First-principles data

Crystal	Space group	Case	measured	Method	Remark	Volume [Å³/atom]
Ni7Pb	P-6m2	-	-	GAM	doubtful	12.6
ScS2	C2/m	-	-	MACE-MPA-0 (machine-learned potential)	-	20.0
C5H9NO6S	P-1	-	volume 10.08 Å³/atom (295 K, diffraction)	PET-OMAD-S+D3(BJ) (machine-learned potential)	-	9.3
Au7Mn2	P-31m	-	-	SevenNet-l3i5 (machine-learned potential)	not the ground state	16.9
MoPO5	C2/c	at 4 GPa	MoPO5 (Cc) at ambient pressure: volume 12.23 Å³/atom (300 K, diffraction)	PET-OMat-S (machine-learned potential)	-	12.0
La3Cr2N6	I4/mmm	spins ferromagnetic	-	PBEsol	-	13.0
In2AlPAs2	P3m1	at 3 GPa	-	SCAN	-	24.4
L10 AuCu	-	+0.8% uniaxial strain along [110]	unstrained AuCu (P4/mmm): volume 14.39 Å³/atom (diffraction)	TPSS	-	14.5
Cd4SSeTe2	C2/m	-	-	vdW-DF2	-	28.6
InSb3S2Te4	Pm	-1% biaxial strain in the (001) plane	-	r²SCAN+D3(BJ)	-	29.6
Ti5Ni3Pd3Al	Imm2	at 12 GPa	-	r2SCAN	-	13.3
RbFeCl3	Pm-3m	-	-	MACE-MPA-0 (machine-learned potential)	-	25.1